DFT results

crystal & space group & system & lab value & functional & result \\
\hline
TiNi4 & I4/m & - & - & r2SCAN & C$_{33}$ 266.4 GPa; C$_{44}$ 111.6 GPa; VRH Poisson's ratio 0.344; longitudinal wave velocity of the polycrystalline aggregate 6.086 km/s; speed of sound (shear waves, polycrystal) 2.965 km/s; Debye temperature from elastic constants 442.1 K \\
wurtz-kesterite Li$_2$ZnSnSe$_4$ & - & point defect Na$_{\mathrm{Li}}$ (site 1 of 2), 1/8 substitution & - & HSE06 & a-axis lattice constant 6.772 angstrom; length of lattice vector b 7.103 angstrom; c lattice constant 10.87 angstrom; average distance from the impurity site to the 4 nearest atoms 2.799 angstrom; atomic volume change ΔΩ/Ω$_0$ 2.241 % \\
rocksalt niobium monocarbide & No. 225 & point defect Na$_{\mathrm{Nb}}$, 1/16 substitution & - & PBEsol & energy of substitution 4.4 eV \\
lanthanum phosphate (LaPO$_4$) & No. 180 & neutral point defect O$_{\mathrm{i}}$, 36 atoms per supercell & undoped LaPO4 (P21/c): optical gap = 8.0 eV (host exciton creation energy near 10 K) & HSE06 & calculated largest eigenvalue gap in the neighborhood of the Fermi level 6.769 eV; calculated ε(lowest unoccupied) − ε(highest occupied) 6.769 eV \\